Calculated properties

Crystal, Space group, Case, experiment, Functional, Remark, Calculated band gap [eV]
orthorhombic Cu2O3Sr, Cmmm, at 10 gigapascals, -, HSE06, -, 0.00
orthorhombic Ag5Pd, Cmmm, (100)-plane biaxial strain: +1.6%, -, optB88-vdW, -, 0.00
hexagonal tungsten mononitride, P63mc, -, -, HISS+SOC, -, 0.00
monoclinic ordered Cs0.5K1.5AuSb, Pm, -, -, PBEsol+D3(BJ)+SOC, -, 0.78
tetragonal silicon(IV) selenide, I4/mcm, -, SiSe2 (phase not stated): band gap = 2.4 eV, DSH, -, 3.21
orthorhombic ordered Ba0.5Sr0.5Cu2, Immm, -, -, r²SCAN+rVV10, -, 0.00
orthorhombic Au2Se3Si, Cmc21, -, -, LDA+SOC, -, 1.00
corundum divanadium trioxide, R-3c, (11-20)-plane biaxial strain: -1%, "unstrained V2O3 (monoclinic, antiferromagnetic insulator, C2/c): band gap = 0.75 eV (single crystal, optical conductivity)", HSE06, doubtful: it relaxed to a cell whose proportions differ from the given one's by over 8%, 1.11
monoclinic Ag4C2O5S, Pm, -, -, LDA, -, 0.52
rhombohedral B7N6P, R3m, -, -, PBEsol, -, 0.00
tetragonal Au4V, I4/mmm, "ε_biax = +3% in the (001) plane, all other strains zero", -, HSE03, -, 0.00
RbSrSb, P4/nmm, on the lattice of RbSrAs, -, HSE06, -, 2.20
monoclinic iridium diarsenide, P21/c, at the lattice parameters of CoAs2, "unstrained IrAs2 (P21/c): optical gap = 1.0 eV (300 K, direct, approximate)", LDA, -, 0.98
rhombohedral BaBr6Na2Sn, R3, -, -, r²SCAN+SOC, -, 3.65
rhombohedral Al4NP3, R3m, -, -, HSE06, -, 1.22
trigonal As2H2O6Zr, P-3m1, at the lattice parameters of H2P2ZrO6, -, LDA, -, 4.50
tetragonal AgAt4In, I-4, (001)-plane biaxial strain: +1.6%, -, HSE06, -, 2.21
rhombohedral In3Se, R-3m, -, -, OFR2, -, 0.00
ScGaN2, P2/m, +2.4% biaxial strain in the (100) plane, -, RS-DDH, -, 2.14
monoclinic germylpotassium, P21/m, -, -, SG4, -, 2.29
monoclinic O6SbScSr2, C2/m, -, -, GAM, -, 3.52
monoclinic ordered InTe0.25Se0.5S0.25, Cm, "ε_biax = -4.5% in the (100) plane, all other strains zero", -, HSE06+D3(BJ), -, 1.52
trigonal aluminium antimonate, P3121, -, -, HSE06, -, 4.72
trigonal NbS8Sn3, P-3m1, at 1 gigapascals, -, TPSS, -, 0.00